1. ordered FeNi2Mg0.5Hg0.5N (No. 139): vdW-DF-C09 (remark: doubtful: it includes the strain energy of another functional's geometry) energy of mixing from FeNi2HgN and FeNi2MgN in the P4/mmm structure 5.099 meV/atom
2. Zr2Ti2BiSb (No. 107): HSE06 lowest optical phonon at the zone centre (negative if imaginary) 75.34 cm⁻¹
3. TiIrGeSi (P4mm): HSE06 formation energy -0.46 eV/atom
4. Li4CuSi (No. 123): r²SCAN calculated band gap 0.00 eV
5. ordered LaSb0.5As0.5 (No. 123): PBEsol bulk modulus 63 GPa
6. AgZnVSO3 (No. 1): PBEsol electron effective mass 1.54 m_e
7. CaAu4Ag2 (No. 139): PBEsol density of states within about 0.2 eV of the Fermi level 0.322 states/eV per atom, shear modulus (Hill average) 27.42 GPa, Young's modulus (Hill average) 76.09 GPa, elastic constant C11 147.3 GPa, elastic constant C12 101.0 GPa, elastic constant C13 81.46 GPa
8. Ti6PdSn (No. 200): PET-OMAD-S (machine-learned potential) bulk modulus 123 GPa
9. LaAuSe2 (No. 58): PBEsol bulk modulus 44 GPa
10. Zn2FeH6 (No. 225): PBEsol bulk modulus 109 GPa
11. ordered In0.25Al0.5Ga0.25P0.25Sb0.75 (No. 8): PBEsol longitudinal speed of sound in a polycrystal 4.478 km/s, transverse speed of sound in a polycrystal 2.490 km/s, elastic Debye temperature 272.4 K
12. ordered In0.5Al0.5P0.5As0.5 (No. 156): r²SCAN calculated smallest direct gap 1.703 eV
13. MoTeS4 (P2/m), +1% biaxial strain in the (100) plane: r²SCAN+rVV10 density of states within about 0.2 eV of the Fermi level 0.174 states/eV per atom, spin polarisation near the Fermi level 99.81 %, largest spin moment on one atom 1.759 μB, energy relative to the unstrained cell 2.297 meV/atom, mean in-plane stress, positive in tension 1.615 GPa
14. CsYCdBr6 (P312): PET-OMAD-S+D3(BJ) (machine-learned potential) (remark: doubtful: it relaxed to a cell whose proportions differ from the given one's by over 8%) lowest optical phonon at the zone centre (negative if imaginary) 14.13 cm⁻¹
15. NbRh (No. 123), +0.8% biaxial strain in the (100) plane: LDA volume 15.2 Å³/atom [lab value: unstrained NbRh (P4/mmm): volume 15.38 Å³/atom (diffraction)]
16. ScBiS3 (No. 161): LDA formation energy -1.23 eV/atom
17. Sn3HfO8 (No. 12): HSE06 calculated smallest direct gap 3.771 eV
18. α-strontium metasilicate, +1.6% biaxial strain in the (100) plane: PBEsol calculated band gap 4.57 eV
19. MnRhSb (F-43m): r²SCAN magnetic moment 1.22 μB/atom [lab value: saturation moment per atom 1.21 μB (C1_b half-Heusler)]
20. strontium titanium trioxide (No. 74): PET-OMAD-S+D3(BJ) (machine-learned potential) volume 11.5 Å³/atom [lab value: SrTiO3 (Pm-3m): volume 11.85 Å³/atom (diffraction)]
21. MgGa4O7 (No. 15), at 1.5 GPa: r²SCAN lattice constant a 12.52 Å, lattice constant b 8.826 Å, lattice constant c 5.454 Å, density 4.738 g/cm³, mean distance to the nearest neighbour 1.839 Å, shortest distance from Ga to its first shell of neighbours 1.800 Å
22. ordered Ga0.6Al0.4P0.4Sb0.6 (No. 160): B3LYP volume 26.3 Å³/atom
23. Ti2Rh (No. 139), -3.6% biaxial strain in the (001) plane: PBEsol+DMFT largest lasting moment of a d shell in the paramagnet 0.045 μB, largest instantaneous moment of a d shell 1.620 μB, mass enhancement of the quasiparticles 1.138
24. monoclinic hafnium(IV) oxide, -2% biaxial strain in the (010) plane: LAK calculated smallest direct gap 5.026 eV [lab value: unstrained HfO2 (monoclinic, P21/c): smallest direct gap 5.61 eV (powder, 300 K, diffuse reflectance)]